DFT results

| compound | symmetry | case | experiment | theory | remark | result |
|---|---|---|---|---|---|---|
| ZrTiO4 | Cmmm | -2.4% biaxial strain in the (100) plane, other dimensions held | unstrained ZrTiO4 (alloy, Pbcn): band gap = 3.65 eV (diffuse reflectance at room temperature) | GW (G0W0@PBEsol) | - | calculated smallest valence-to-conduction band gap at the same k-point 3.954 eV |
| Ni2NH | No. 115 | - | - | GGA-PBEsol | doubtful | average DOS within approximately ±0.2 eV of the Fermi level 0.239 states/eV per atom |
| PbGe | F-43m | -1.6% uniaxial strain along [111] | - | r²SCAN+rVV10 | - | mean atomic volume 31.5 A^3/atom |
| tetragonal PbTiO3 | - | under biaxial strain of -1% in the (110) plane | - | HSE | - | calculated band-gap energy 2.85 eV |